First-principles data

Within LDA, WMoSTe3 (C2/m) is found to have a theoretical smallest direct gap of 0.993 eV.
Within non-SCC DFTB (tight binding), the neutral point defect Fᵢ in C (Fd3̄m, No. 227) (54-atom supercell) (remark: doubtful) is found to have a theoretical widest gap near the Fermi level of 3.519 eV. In experiments on undoped C (diamond II, Fd-3m), the band gap is 5.47 eV.
Within r2SCAN, the (101̄0) surface of NbReSi (niobium rhenium silicide) (P6̄2m, No. 189) (film 11.9 angstroms in thickness) is found to have a theoretical band gap of 0.00 eV. Measurements on bulk NbReSi (phase not stated) find a band gap of 0 eV (a metal, no gap).
Within PBEsol, ZnGeN₂ (R3̄m, No. 166) is found to have a volume of 9.5 Å³/atom. Experimentally, ZnGeN2 (Pna21) has a volume of 11.40 Å³/atom (diffraction).
The neutral point defect V_{Ge} (next to 3 Hf, 2 Si and 4 Ti) in TiHfSiGe (P1, No. 1) (32-atom supercell, elemental reference states) was studied in PBEsol, where its formation energy equals 2.47 eV.
Within PBE, Tl₂CO(112̄0) surface (P3m1, No. 156) (film 3.8 angstroms in thickness) is found to have a mean distance to the nearest neighbour of 2.207 Å, a distance between the film's outermost nuclei of 2.780 Å and a shortest distance between two atoms of 2.198 Å.
Within PBEsol, zinc-blende SnGe(1 1 0) surface (6.5-Å-thick slab passivated with hydrogen) is found to have a distance between the film's outermost nuclei other than H of 4.241 Å and a shortest distance between two atoms other than H of 2.622 Å.
The neutral point defect V_{C} in Al₂Hf₄CN (P3̄m1, No. 164) (32-atom supercell) was studied in PBE, where its density of states within about 0.4 eV of the Fermi level equals 0.406 states/eV per atom.
The (110) surface of MnAu2Al (Fm-3m) (9.0 Å film) was studied in PBE, where its work function equals 4.62 eV.
Bi₄KO₆I (P6/mmm, No. 191) was studied in r2SCAN (remark: doubtful), where its hole mass (harmonic mean over directions) equals 1.342 m_e.
Within SCAN, the neutral point defect Te_{Pt} in MoPtSe₃Te (P3m1, No. 156) (24-atom supercell) is found to have a density of states within about 0.4 eV of the Fermi level of 0.383 states/eV per atom.
PtNi2Cu2Al5 (P3m1) was studied in LDA, where its density of states within about 0.4 eV of the Fermi level equals 0.313 states/eV per atom.
The point defect As_{O} (next to 3 Cd and 1 Zn) in CdZn₂O₃ (cadmium zinc oxide) (P6₃mc, No. 186) (substitution level 1/18) was studied in PBE, where its net spin moment of the cell equals 1 μB and its largest spin moment on one atom equals 0.298 μB.
Li₃AgBe₄P₄ (lithium silver beryllium phosphide) (I4mm, No. 107) was studied in PBE, where its electron effective mass equals 0.50 m_e.
Within HSE06@PBE, ZrHfP₂Cl₂ (Pm, No. 6) is found to have a theoretical band gap of 2.50 eV.
Within PET-MAD-S 1.6 (machine-learned potential), NbSiAs(1 0 0) surface (P4/nmm, No. 129) (film 7.0 angstroms in thickness) is found to have a surface energy of 2.00 J/m2.
Within PW91, Ga₂NP(112̄0) surface (P3m1, No. 156) (film 3.6 angstroms in thickness) is found to have an ionization potential of 5.39 eV.
The point defect Sb_{Ge} (next to 4 Ge) in Ge₃C (P3̄m1, No. 164) (substitution level 1/24) was studied in PBE+D3(BJ) (remark: doubtful: it includes the strain energy of another functional's geometry), where its substitution energy equals 1.42 eV.
Within PBEsol, a (100) film of CrO2 (about 9 Å thick, with S for the outermost O) is found to have a mean distance to the nearest neighbour of 1.890 Å, a height between the outermost atoms of 9.612 Å and a distance from a replaced site to the nearest atom of the rest of the film of 2.239 Å.
The point defect Sb_{Te} in PtSTe (P3m1, No. 156) (substitution level 1/9) was studied in PBE, where its density of states within about 0.4 eV of the Fermi level equals 0.268 states/eV per atom.
phenacite-type Ge₃N₄(0001) surface (film 7.8 angstroms in thickness) was studied in PBE0@PBE, where its theoretical smallest direct gap equals 2.507 eV.
Within PBE, the neutral point defect S_{Se} in Li₃PS₂Se₂ (Fmm2, No. 42) (32-atom supercell, elemental reference states) is found to have a formation energy of -0.34 eV.
Within PBE+D4, the neutral point defect Ga_{S} in Ga₄Se₃S (P3m1, No. 156) (-2.4% biaxial (0001) strain, 32-atom supercell, elemental reference states) (remark: doubtful: it includes the strain energy of another functional's geometry) is found to have a formation energy of 3.41 eV.
Within PBEsol, NbWTi2O8 (Immm) (remark: without LO-TO splitting) is found to have a highest zone-center phonon of 682 cm-1.